CaAuZn2Si (I4mm), -3.6% uniaxial strain along [100], other dimensions held | DFT-r2SCAN | computed band gap Eg: 0.00 eV
SnGe (P-3m1), -0.8% biaxial strain in the (0001) plane | DFT-HSE06 | computed band gap Eg: 0.00 eV
B2 PdCu (Pm-3m), -1% biaxial strain in the (111) plane | DFT-r2SCAN | computed band gap Eg: 0.00 eV [measured: unstrained PdCu (Pm-3m): band gap = 0 eV (metallic, no gap)]
AcHgO6I (P312), +3% biaxial strain in the (10-10) plane, other dimensions held | DFT-HSE06 | computed band gap Eg: 2.84 eV